DFT results

With N12, we obtain for a VWPd$_4$(101) slab (P4/mmm, no. 123) (d$_{slab}$ = 10.6 Å) (remark: doubtful: it includes the strain energy of another functional's geometry) a surface energy of 2.26 J/m².
With TASK, we obtain for the neutral In vacancy in Rb$_2$LiInF$_6$ (Fm-3m, no. 225) (40-atom host supercell) a net spin moment of the cell of 3 μB and a largest spin moment on one atom of 0.355 μB.
Calculations on NdAlH$_6$ (R-3m, no. 166) with DFT (PBEsol) yield a density of states within about 0.2 eV of the Fermi level of 0.968 states/eV per atom, a spin polarisation near the Fermi level of 100 % and a largest spin moment on one atom of 2.883 μB.
With HSE06 hybrid DFT, we obtain for Si4CSn3 (P-4m2) a computed band gap of 0.00 eV.
With DFT (PBEsol), we obtain for a neutral La-on-Mn antisite defect in LaMn$_2$Rh$_3$ (P6/mmm, no. 191) (36-atom cell, μ$_i$ = μ$_i$(pure element)) a formation energy of 0.34 eV.
With HSE06 hybrid DFT, we obtain for a sheet of SnBr2 (P-3m1) (2 layers) a computed smallest direct gap of 3.084 eV. In the lab, bulk SnBr2 (Pnma) shows a band gap of 3.5 eV (single crystal, 300 K, optical absorption).
Calculations on a Cd$_2$Zn$_2$S$_3$Te(11-20) slab (R3m, no. 160) (d$_{slab}$ = 4.0 Å) with PET-OMat-S (machine-learned potential) yield a surface energy of 0.13 J/m².
Calculations on a neutral Si-on-Sn antisite defect (next to 1 Si and 3 Sn) in ordered Sn$_{0.5}$Ge$_{0.25}$Si$_{0.25}$ (P6$_3$mc, no. 186) (32-atom cell, μ$_i$ = μ$_i$(pure element)) with DFT-LDA (remark: doubtful: it includes the strain energy of another functional's geometry) yield a formation energy of 0.06 eV.
With v2-sregTM, we obtain for a CaPt$_2$GaSn(100) slab (P4/nmm, no. 129) (d$_{slab}$ = 8.5 Å) a density of states within about 0.2 eV of the Fermi level of 0.545 states/eV per atom.
With DFT (PBEsol), we obtain for Pb substituting for Al (site 2 of 3) in In2Ga3Al3P8 (Pm) (1 in 6) a substitution energy of 2.36 eV.
Calculations on the (110) surface of CoCrP2 (Pmc21) (8.2 Å film) with DFT (PBEsol) yield a computed band gap of 0.00 eV.
With HSE06 hybrid DFT, we obtain for Re substituting for W (next to 8 Al and 4 Cu) in W$_4$CoCuAl$_{10}$ (P4/mmm, no. 123) (25% Re-doped) a density of states within about 0.4 eV of the Fermi level of 0.116 states/eV per atom, a spin polarisation near the Fermi level of -0.62 %, a net spin moment of the cell of 3.035 μB and a largest spin moment on one atom of 2.010 μB.
Calculations on a slab model of the (100) surface of Mn$_5$Ge (around 7 angstroms thick, outermost manganese swapped out for iron) with r2SCAN meta-GGA yield a magnetic moment of 2.16 μB per atom.
Calculations on Na substituting for Hf in tetragonal SrHfO$_3$ (I4/mcm, no. 140) (12.5% Na-doped) with GAM yield a net spin moment of the cell of 3 μB and a largest spin moment on one atom of 0.317 μB.
Calculations on neutral interstitial O in Y$_6$ZrO$_{12}$ (R-3, no. 148) (38-atom host supercell) with r2SCAN+D3(BJ) yield a density of states within about 0.4 eV of the Fermi level of 0.665 states/eV per atom.
With DFT (PBEsol), we obtain for SnPbSi$_4$CGe$_5$ (R3, no. 146) a volume of 21.3 Å³ per atom.
Calculations on a (110) film of Ni3InAl2 (about 8 Å thick (on the ordered crystal's own axes), with Si for the outermost Al) with HSE06 hybrid DFT yield a work function of 4.85 eV.
Calculations on Pd$_4$Au$_7$ (P-1, no. 2) with r2SCAN meta-GGA yield a lattice constant a of 4.945 Å, a lattice constant b of 4.966 Å, a lattice constant c of 7.578 Å, a density of 16.43 g/cm³, a mean distance to the nearest neighbour of 2.837 Å and a shortest distance between two atoms of 2.818 Å.
With r2SCAN meta-GGA, we obtain for MgY$_2$Cd$_4$ (C2/m, no. 12) a density of states within about 0.4 eV of the Fermi level of 0.610 states/eV per atom, a shear modulus (Hill average) of 22.94 GPa, a Young's modulus (Hill average) of 61.01 GPa, a Poisson's ratio (Hill average) of 0.330, a longitudinal speed of sound in a polycrystal of 3.760 km/s and a transverse speed of sound in a polycrystal of 1.895 km/s.
With AM05, we obtain for vanadium substituting for Mo in Nb$_3$Mo (Fm-3m, no. 225) (1-in-8 replacement) a density of states within about 0.4 eV of the Fermi level of 1.160 states/eV per atom.
Calculations on NaLi$_3$Cu$_2$As$_2$ (Pm, no. 6) with HSE06 hybrid DFT (remark: doubtful: it includes the strain energy of another functional's geometry) yield a formation energy of -0.53 eV per atom.
Calculations on a Be$_4$CdTe$_5$(100) slab (I-4m2, no. 119) (d$_{slab}$ = 6.1 Å) with HISS+SOC yield an electron affinity of 3.93 eV.
Calculations on a neutral B interstitial in Hf5IrNi2 (Fmmm) (32-atom cell, from the pure elements) with r2SCAN meta-GGA yield a formation energy of 0.09 eV.
With PBEsol+SOC, we obtain for P substituting for O (site 4 of 4) in BaH$_2$O$_7$Cl$_2$ (C2/c, no. 15) (1-in-14 replacement) a net spin moment of the cell of 1 μB, a largest spin moment on one atom of 0.365 μB and a largest orbital moment on one atom, in size of 0.003 μB.
Calculations on Mg2HgZnTe4 (P-4m2) with HSE06 hybrid DFT yield a computed widest gap near the Fermi level of 1.817 eV and a computed gap between filled and empty levels of 1.817 eV.
Calculations on a neutral O vacancy (4-fold site) in Al3PO7 (R3m) (33-atom cell) with HSE06 hybrid DFT yield a largest shift of a host atom of 0.198 Å.
With r2SCAN meta-GGA, we obtain for a LaYGa$_2$(110) slab (P4/mmm, no. 123) (d$_{slab}$ = 15.3 Å) a work function of 3.21 eV.
With HISS, we obtain for a SrSnS$_2$(100) slab (Pmn2$_1$, no. 31) (d$_{slab}$ = 8.3 Å) an electron affinity of 2.90 eV.
With mTASK, we obtain for a slab model of the (100) surface of Tl$_2$HSBr (thickness t ≈ 12 Å (ordered-cell indices)) an ionization energy of 4.92 eV.
With HSE06 hybrid DFT, we obtain for CoAuCu$_4$Sn$_6$ (C2/m, no. 12) (remark: doubtful: it includes the strain energy of another functional's geometry) a formation energy of 0.00 eV per atom.
With r2SCAN meta-GGA, we obtain for the (110) surface of MoP (I41md) (6.8 Å film) a density of states within about 0.2 eV of the Fermi level of 0.763 states/eV per atom.
Calculations on TiRuPtAl (P4mm, no. 99) with r2SCAN meta-GGA yield a density of states within about 0.2 eV of the Fermi level of 0.452 states/eV per atom and a mean Fermi velocity of 3.639 10⁵ m/s.